Simulation summary

NaBiAg2Cl6 (space group R3), at 6 GPa by r²SCAN → effective mass of electrons 1.04 mₑ
Ba2ZnO3 (barium zinc oxide) (space group No. 71), +1% uniaxial strain along [100] by PBEsol+D3(BJ) → mean atomic volume 16.9 Å3/atom; vs measured: unstrained Ba2ZnO3 (C2/c): volume 17.36 Å³/atom (diffraction)
Ti4VGe3 (space group I4/mcm), +1.2% uniaxial strain along [110] by GGA-PBEsol → theoretical E_g 0.00 eV
Ra4SrTe5 (space group R-3m), on the lattice of Ba4SrTe5 by r²SCAN → mean NN distance 3.480 Å, average Ra-site bond length (6 nearest neighbors) 3.534 Å
Ta-Ir compound Ta7Ir (space group No. 200) by OFR2 → mean atomic volume 17.4 Å3/atom
PtCo3Si8 (platinum cobalt silicide) (space group No. 65) by SevenNet-0 (machine-learned potential) → modulus of rigidity (Hill average) 9.97 GPa, Young's modulus (Voigt–Reuss–Hill average) 29.26 GPa, Poisson's ratio (Voigt–Reuss–Hill average) 0.467, longitudinal wave velocity of the polycrystalline aggregate 5.197 km s⁻¹, S-wave velocity of the polycrystalline material 1.286 km s⁻¹, Debye temperature Θ_D from the average sound velocity 182.8 K
Pb5SSe4 (space group No. 12) by HSE06 → shortest bond length from S to its first coordination sphere 3.012 Å, first-shell S bond distance (max.) 3.018 Å
Cr-Mn-Fe compound CrMn2Fe (space group No. 225) by LDA (VWN) (remark: doubtful) → DOS near E_F (about ±0.2 eV) 1.223 states/eV per atom, mean magnitude of the group velocity on the Fermi surface 1.956 10⁵ m/s, DOS spin polarization near E_F 45.01 %, largest on-site spin moment 2.070 μ_B
Ba4Au4AsPBi2 (space group No. 187) by r²SCAN → mean atomic volume 30.0 Å3/atom
Cd3Hg3Se5Te (space group No. 12), on the lattice of Zn3Hg3Se5Te by HSE06 → theoretical E_g 0.00 eV
NpRh2Ge2 (neptunium rhodium germanide) (space group No. 139), +0.5% biaxial strain in the (110) plane by CHGNet 0.3.0 (machine-learned potential) → mean atomic volume 18.1 Å3/atom
Mo-Ga compound MoGa (space group No. 141) by GGA-PBEsol → ρ_calc 9.060 g/cm3, mean NN distance 2.518 Å, cell parameter a 3.558 Å, unit-cell parameter c 19.19 Å, average Mo-site bond length (9 nearest neighbors) 2.782 Å
Sc8ZrP6 (scandium zirconium phosphide) (space group No. 148), at 1.5 GPa by r²SCAN → cell parameter a 6.441 Å, unit-cell parameter c 25.36 Å, ρ_calc 3.481 g/cm3, mean NN distance 2.559 Å
AlSn2TaO6 (space group Fm-3m) by r²SCAN → theoretical direct band gap 2.241 eV
C18H10F3NO6S4 (space group No. 2), at 2 GPa by r2SCAN+D3(BJ) (remark: doubtful: the cell isn't fully relaxed; without LO-TO splitting) → highest phonon wavenumber at q = 0 (without LO–TO splitting) 3238 cm⁻¹
Au-Ni compound AuNi5 (space group No. 12), at 16 GPa by TM → DOS near E_F (about ±0.2 eV) 1.343 states/eV per atom, DOS spin polarization near E_F -75.55 %, largest on-site spin moment 0.676 μ_B
C10H6Ga2F4N4 (space group No. 12) by HSE06+D3 → average Ga-site bond length (4 nearest neighbors) 1.841 Å
Sr-Mg-Ga compound SrMg5Ga2 (space group No. 71) by GGA-PBEsol → mean atomic volume 23.6 Å3/atom
Mo2NbGe2 (molybdenum niobium germanide) (space group No. 127) by GGA-PBEsol (remark: without LO-TO splitting) → highest phonon wavenumber at q = 0 (without LO–TO splitting) 297 cm⁻¹
Zr-Pt compound ZrPt7 (space group No. 225), +3% uniaxial strain along [111], other dimensions held by r²SCAN (remark: doubtful) → total energy per atom referenced to zero strain 15.09 meV/atom
PbRuO3 (lead ruthenium oxide) (space group No. 62), at 8 GPa by LDA → magnetic moment per atom 0.00 μB/atom
Pd-Cu compound PdCu (space group No. 166), at 9 GPa by HSE06 → theoretical E_g 0.00 eV; vs measured: PdCu (Pm-3m) at ambient pressure: band gap 0 eV (metallic, no gap)
C48H20I4 (space group No. 2) by optB86b-vdW → directional harmonic mean hole mass ⟨1/m_h*⟩⁻¹ 4.258 mₑ
V5Ge (vanadium germanide) (space group No. 65), +1.5% biaxial strain in the (100) plane by HSE06 → DOS near E_F (about ±0.2 eV) 0.484 states/eV per atom